{"formula": "trigonal Ta5ZrCN2", "sg": "P3m1", "xc": "SCAN", "formation energy [eV/atom]": -0.9}
{"formula": "orthorhombic Ba3Sr4O7", "sg": "Immm", "case": "uniaxial [001] strain of -3.6%, laterally clamped", "xc": "PBEsol0+SOC", "computed smallest direct gap [eV]": 4.314}
{"formula": "tetragonal RbCsZnO2", "sg": "I4mm", "xc": "r2SCAN+D3(BJ)", "formation energy [eV/atom]": -1.4}
{"formula": "C15 TiCo2", "sg": "Fd-3m", "xc": "LDA (VWN)", "density of states within about 0.2 eV of the Fermi level [states/eV per atom]": 1.399}
{"formula": "La2AlGe", "sg": "Amm2", "xc": "DFT (PBEsol)", "computed band gap [eV]": 0.0}
{"formula": "SeP2O6F2", "sg": "P-3", "xc": "DFT-LDA", "volume [Å³/atom]": 12}
{"formula": "tetragonal B2NP", "sg": "I-42d", "case": "uniaxial strain ε = -2% along [100]", "xc": "vdW-DF-cx", "volume [Å³/atom]": 9}
{"formula": "tetragonal Fe3N2", "sg": "I4/mmm", "case": "uniaxial strain ε = +1.5% along [100]", "xc": "r2SCAN meta-GGA", "remark": "not the ground state; doubtful: the cells may be in different spin or electronic states, so their differences needn't come from the stated change", "density of states within about 0.4 eV of the Fermi level [states/eV per atom]": 0.712, "highest zone-centre vibration of the computed cell [cm⁻¹]": 634.7, "largest spin moment on one atom [μB]": 3.034, "energy relative to the unstrained cell [meV/atom]": -6.327, "uniaxial stress, positive in tension [GPa]": 3.922}
{"formula": "tetragonal BaSrW2O8", "sg": "I-4m2", "xc": "r2SCAN meta-GGA", "lowest optical phonon at the zone centre (negative if imaginary) [cm⁻¹]": 47.92}
{"formula": "monoclinic ordered Hf0.5Zr0.5S2", "sg": "P2/m", "case": "(001) plane strained biaxially by -1.6%", "xc": "r2SCAN+rVV10", "computed smallest direct gap [eV]": 1.254}
{"formula": "Sr3Al2As4", "sg": "C2/c", "case": "+1.5% biaxial strain in the (100) plane, other dimensions held", "xc": "DFT (PBEsol)", "remark": "without LO-TO splitting", "highest zone-center phonon frequency [cm-1]": 333}
{"formula": "monoclinic BiSBr", "sg": "P21/m", "case": "(100) plane strained biaxially by -1.6%", "observed": "unstrained BiSBr (SbSI type, Pnma): band gap 1.88 eV", "xc": "DD-r2SCANH", "computed band gap [eV]": 2.6}
{"formula": "trigonal ZnSe", "sg": "P3m1", "case": "(0001) plane strained biaxially by +3%", "observed": "unstrained ZnSe (F-43m): volume 22.55 Å³/atom (diffraction)", "xc": "Stillinger-Weber (force field)", "volume [Å³/atom]": 24}
{"formula": "tetragonal Au3Li", "sg": "P4/mmm", "xc": "r2SCAN meta-GGA", "remark": "without LO-TO splitting", "highest zone-center phonon frequency [cm-1]": 369}
{"formula": "rhombohedral Sc2AsTe", "sg": "R3m", "xc": "PBEsol+SOC", "density of states within about 0.2 eV of the Fermi level [states/eV per atom]": 0.569, "mean Fermi velocity [10⁵ m/s]": 3.264}
{"formula": "trigonal Al3As2Sb", "sg": "P3m1", "xc": "PET-MAD-S 1.6 (machine-learned potential)", "formation energy [eV/atom]": -0.5}